Calculated properties

DFT (r2SCAN) run on NiSi (F-43m), at 12 GPa finished: average volume per atom = 15.2 Å³/atom [experiment: NiSi (Pnma) at ambient pressure: volume = 12.15 Å³/atom (diffraction)]